First-principles data

Formula & Symmetry & System & Functional & Remark & Result & lab value \\
\hline
GeO$_8$Y$_4$ & C2/m & - & MACE-MPA-0 (machine-learned potential) & - & shear modulus (Hill average) 50.95 GPa; Young's modulus (Hill average) 134.9 GPa; Poisson's ratio (Hill average) 0.324; longitudinal speed of sound in a polycrystal 6.307 km/s; transverse speed of sound in a polycrystal 3.217 km/s; elastic Debye temperature 440.8 K & - \\
RuIrNiAl3 & P3m1 & - & HSE06 & - & density of states within about 0.2 eV of the Fermi level 0.310 states/eV per atom & - \\
CuMgRuSc & F$\bar{4}$3m & - & revTPSS & - & formation energy -0.15 eV/atom & - \\
Cs$_2$SnSrTe$_4$ & I$\bar{4}$2m & - & HSE12s & - & volume 43.6 Å³/atom & - \\
CrMoW & Fmm2 & - & RPA@r2SCAN & - & energy of mixing from WCr2 and WMo2 in the I4/mmm structure 41.37 meV/atom & - \\
kesterite CdCu$_2$GeS$_4$ & I$\bar{4}$ & - & PBEsol+D3 & - & volume 19.0 Å³/atom & CdCu2GeS4 (Pmn21): volume 19.85 Å³/atom (diffraction) \\
Fe$_7$N$_2$Ni & I4/mmm & - & HSE06 & - & computed band gap 0.00 eV & - \\
ordered In$_{0.5}$Ga$_{0.5}$Te & P4/mmm & under 3 GPa & r2SCAN & - & computed band gap 0.00 eV & - \\
Al$_4$BiNP$_2$ & P$\bar{4}$m2 & - & PET-MAD-S 1.6 (machine-learned potential) & - & formation energy -0.45 eV/atom & - \\
Ba$_2$MnO$_8$ReSr & R3m & - & r2SCAN & - & formation energy -2.42 eV/atom & - \\
β-BeO & - & - & r2SCAN & without LO-TO splitting & highest zone-center phonon frequency 989 cm-1 & BeO (bromellite, P63mc): highest zone-centre phonon 1097 cm⁻¹ (Raman) \\
Cd6Te5Se & Cm & +2.25% biaxial strain in the (010) plane, other dimensions held & SCAN & - & computed band gap 0.60 eV & - \\